First-principles data

monoclinic Mg2Mn2S3Te (Cm), uud state by PBE0 => net magnetization 0.4 μB/atom
tetragonal BaRu2SnO6 (P4/mmm) by TASK => net magnetization 0.5 μB/atom
Heusler Co2MnGa (Fm-3m), +3.6% biaxial strain in the (001) plane by optB88-vdW+SOC => net magnetization 1.0 μB/atom [experiment: unstrained Co2MnGa (L21, Fm-3m): saturation moment per atom = 1.01 μB (spontaneous magnetisation at 4.2 or 5 K)]
FeB-type manganese monoboride (Pnma), (010)-plane biaxial strain: +1.5% by DFT (r2SCAN) => net magnetization 1.1 μB/atom [experiment: unstrained MnB (Pnma): saturation moment per atom = 0.96 μB]
trigonal praseodymium sesquioxide (P-3m1), -3.6% biaxial strain parallel to (11-20), zero out-of-plane strain by DFT (PBEsol) => net magnetization 0.8 μB/atom
trigonal CoFe (P-3m1) by DFT (r2SCAN) => net magnetization 2.4 μB/atom [experiment: CoFe (Pm-3m): saturation moment per atom = 2.5 μB (0 K)]
tetragonal Fe4Co3Ni (I4/mmm) by DFT (r2SCAN) => net magnetization 2.3 μB/atom
tetragonal Ru4FeGa5 (P4/mmm) by MGGAC (remark: doubtful) => net magnetization 0.3 μB/atom
ScIrCoGe (F-43m), on the lattice of ScIrCoSn by DFT (r2SCAN) => net magnetization 0.3 μB/atom
tetragonal TaCo2Ni (I-4m2) by DFT (PBEsol) => net magnetization 0.4 μB/atom
tetragonal YMnPdGe2 (I-4m2), lattice parameters set to YMnNiGe2 values by GAM => net magnetization 0.8 μB/atom
tetragonal CrGa3 (I4/mmm), lattice parameters set to CrAl3 values by DFT (r2SCAN) => net magnetization 0.7 μB/atom
tetragonal Fe3Pd4Si (I4/mmm) by HISS (remark: not the ground state) => net magnetization 0.0 μB/atom
cubic C4H12Br4FeP (F-43m), at 0.5 gigapascals by DFT (r2SCAN) => net magnetization 0.2 μB/atom
triclinic C10H8Br2F2Sb2Ni (P-1), lattice parameters set to C10H8Br2F2Sb2Pt values by hybrid DFT (HSE06) => net magnetization 0.1 μB/atom
triclinic C6H8Cl6Cu2N4 (P-1), (001)-plane biaxial strain: -1.6% by r2SCAN+D3(BJ) (remark: not the ground state) => net magnetization 0.1 μB/atom
tetragonal Ta2MoPd9 (P4/mmm), (001)-plane biaxial strain: +1.2% by DFT (PBEsol) (remark: doubtful) => net magnetization 0.3 μB/atom
orthorhombic europium tribromide (Cmcm) by HSE06+D3(BJ) => net magnetization 1.5 μB/atom
trigonal Ba3Mn2FeO9 (P3m1), (0001)-plane biaxial strain: +0.75% by BEEF-vdW => net magnetization 0.3 μB/atom
tetragonal Heusler Rh2CoSb by WC => net magnetization 0.5 μB/atom [experiment: saturation moment per atom = 0.65 μB (tetragonal D0_22 Heusler, single crystal, 2 K, magnetometry)]
orthorhombic SmAuGe (Cmc21), (0001)-plane biaxial strain: -2% by DFT (PBEsol) => net magnetization 0.0 μB/atom
L12 TiCo3 (Pm-3m) by SOGGA11 => net magnetization 0.7 μB/atom
double perovskite Cs2NaTbCl6 by PBEsol+SOC => net magnetization 0.6 μB/atom
Pd5Ni4 (I4/mmm) by DFT (PBEsol) => net magnetization 0.5 μB/atom
trigonal VPt2SSe5 (P3m1), magnetic moments reversed on every other (10-10) plane by r2SCAN+rVV10 => net magnetization 0.0 μB/atom
RuCo2Ni (Cm), +2.25% shear strain between [100] and [010] by rSCAN => net magnetization 1.2 μB/atom
orthorhombic CoAu5 (Cmmm), lattice parameters set to CoPt5 values by LAK => net magnetization 0.3 μB/atom
Nb2ReS4Se2 (P3m1) by HSE06+D3(BJ) (remark: doubtful) => net magnetization 0.3 μB/atom
cubic NbCu3 (Pm-3m), lattice parameters set to NbRu3 values by DFT (r2SCAN) (remark: doubtful) => net magnetization 0.6 μB/atom
tetragonal RuCuC5N6O (I4mm) by hybrid DFT (HSE06) => net magnetization 0.1 μB/atom
orthorhombic Co2RuNiCu3 (Amm2) by DFT (r2SCAN) => net magnetization 0.8 μB/atom
Tm3PbB (Pm-3m), on the lattice of Tm3PbC by DFT (PBEsol) => net magnetization 0.9 μB/atom